Simulation summary

With DFT-r2SCAN, we obtain for the (110) surface of MgO (Fm-3m) (9.0 Å film) an EA of 2.31 eV. As measured, MgO (rocksalt, Fm-3m) has an electron affinity of 0.85 eV (300 K).
Calculations on CrMo3C2N2(11-20) surface (P-6m2) (7.1 Å film) with DFT (LDA) (remark: doubtful) yield a work function of 4.45 eV.
Calculations on Na replacing Li (Na_Li) (site 1 of 2) in β-Li3PO4 (1 in 12) with PET-OMat-S (machine-learned potential) yield an energy of substitution of 0.73 eV.
With DFT-PBE, we obtain for TaTe4 (P4/mcc) an a of 6.637 Å, a cell length c of 6.925 Å, a calculated density of 7.527 g/cm³, a mean nearest-neighbour distance of 2.900 Å and a separation of the closest pair of atoms of 2.900 Å. As measured, it has a = 6.515, c = 6.811 Å (X-ray diffraction).
Calculations on the (001) surface of Zn2Al3 (Immm) (21.2 Å film) with DFT-PBEsol yield a near-Fermi-level density of states (DOS, window half-width ≈ 0.2 eV) of 0.362 states/eV per atom.
With WC, we obtain for NiSi (Pmmn) a near-Fermi-level density of states (DOS, window half-width ≈ 0.2 eV) of 0.290 states/eV per atom and an average Fermi velocity of 5.686 10⁵ m/s.
With optB88-vdW, we obtain for LaLu3N4 (Pm-3m) (remark: doubtful: it includes the strain energy of another functional's geometry) a heat of formation of -1.85 eV atom⁻¹.
With DFT-PBEsol, we obtain for the (010) surface of Hf3O8 (Cmmm) (16.8 Å film) (remark: doubtful: it includes the strain energy of another functional's geometry) a surface energy of 0.78 J/m².
With DFT-PBE, we obtain for ZrBrCl(1 0 0) surface (P4/nmm) (7.0 Å film) a work function of 3.27 eV.
With DFT-PBEsol, we obtain for TiV3Al2C2 (P3m1) a near-Fermi-level density of states (DOS, window half-width ≈ 0.4 eV) of 0.503 states/eV per atom.
Calculations on a neutral Pt interstitial (Pt_i) in PtSSe (P-3m1) (24-atom cell, from the pure elements) with vdW-DF-C09 (remark: doubtful: it includes the strain energy of another functional's geometry) yield a ΔEf of 2.61 eV.
Calculations on Nb3V(1 0 0) surface (Pmma) (6.4 Å film) with DFT-PBEsol yield a work function of 3.84 eV.
Calculations on TaCo2Al(1 1 0) surface (P4/mmm) (7.9 Å film) with DFT-r2SCAN (remark: doubtful: it includes the strain energy of another functional's geometry) yield a surface energy of 2.59 J/m².
With DFT-HSE06, we obtain for an ultrathin sheet of Bi3SbSe6 a computed energy gap of 1.23 eV.
With DFT-PBE, we obtain for ZrSi3O8 (Cmmm) (remark: doubtful: it includes the strain energy of another functional's geometry) a heat of formation of -2.64 eV atom⁻¹.
Calculations on Li2CuW2O8 (P-1) with DFT-PBE yield a heat of formation of -1.96 eV atom⁻¹.